{"formula": "tetragonal CeC2", "sg": "I4/mmm, #139", "xc": "r²SCAN", "spin moment of Ce [μB]": 0.77, "lab value": "ordered moment = 1.74 μB (for Ce, 5 K, neutron powder diffraction)"}